DFT results

## tetragonal ordered Mg0.5Cd0.5Se [#122]
BEEF-vdW results
heat of formation: -0.95 eV atom⁻¹

## monoclinic GaAlIn2As2PSb [#6]
r2SCAN+rVV10 results
remark: doubtful: it includes the strain energy of another functional's geometry
heat of formation: -0.32 eV atom⁻¹

## cinnabar-type HgO, ε_biax = +3% in the (11-20) plane
r2SCAN+D3(BJ) results
lattice parameter a: 3.646 Å
cell length c: 9.024 Å
density: 10.69 g/cm³
(11-20) out-of-plane strain: -2.572 %
measured: unstrained HgO (P3121): a = 3.577, c = 8.681 Å (diffraction); unstrained HgO (trigonal, P3121): density 11.14 g/cm³

## orthorhombic Cs2PtS2 (cesium platinum sulfide) [#71]
HSE12s+SOC results
theoretical minimum direct energy gap: 2.682 eV
m_h* (harmonic average over directions): 1.101 m0
Voigt–Reuss–Hill shear modulus: 17.11 GPa
Young's modulus (Voigt–Reuss–Hill average): 44.17 GPa
Poisson's ratio (Voigt–Reuss–Hill average): 0.291
polycrystalline longitudinal elastic wave velocity v_l: 3.114 km s⁻¹